With HSE06@PBE, we obtain for MgZnAl4S8 (space group F-43m) a calculated smallest valence-to-conduction band gap at the same k-point of 3.481 eV. With HSE06@PBE, we obtain for Al4TeSeS2 (space group P3m1) a calculated smallest valence-to-conduction band gap at the same k-point of 1.893 eV. With DFT (PBEsol), we obtain for TiGe2O6 (space group C2) (+1.5% biaxial strain in the (001) plane) a calculated smallest valence-to-conduction band gap at the same k-point of 4.221 eV. In experiments on Al0.5In0.5P (alloy, F-43m), the smallest direct gap is 2.69 eV (film, 5 K). Calculations on InAlP2 (space group R3m) (biaxially strained by -1% in the (0001) plane) with DFT (PBE) yield a calculated smallest valence-to-conduction band gap at the same k-point of 1.194 eV. With revPBE, we obtain for HfZrO4 (space group P21) (-0.8% biaxial strain in the (100) plane) a calculated smallest valence-to-conduction band gap at the same k-point of 3.748 eV. With HSE06+D3(BJ), we obtain for Rb2Na2Se3S3 (space group Cm) a calculated smallest valence-to-conduction band gap at the same k-point of 1.285 eV. Calculations on HfTiO4 (space group P21212) (sheared by +3% between the [100] and [010] axes) with HSE06 hybrid DFT yield a calculated smallest valence-to-conduction band gap at the same k-point of 4.293 eV. Calculations on PbSnZr2O6 (space group P4/mmm) with HSE06@PBE yield a calculated smallest valence-to-conduction band gap at the same k-point of 3.112 eV. Calculations on GeBi2P2I2 (space group R-3m) with vdW-DF-cx (remark: doubtful: the gap is so narrow that the bands may be crossed or inverted) yield a calculated smallest valence-to-conduction band gap at the same k-point of 0.128 eV. Calculations on MgLa2O4 (space group I4/mmm) (biaxially strained by +1.6% in the (001) plane) with LDA (VWN) yield a calculated smallest valence-to-conduction band gap at the same k-point of 2.580 eV. In experiments on unstrained ZnS (zincblende, F-43m), the band gap is 3.66 eV (300 K). Calculations on sphalerite (ZnS) (uniaxially strained by -1% along [111]) with revPBE+D3(BJ) yield a calculated smallest valence-to-conduction band gap at the same k-point of 2.301 eV. Calculations on Zn5S3SeTe (space group Imm2) with LDA (VWN) yield a calculated smallest valence-to-conduction band gap at the same k-point of 0.956 eV.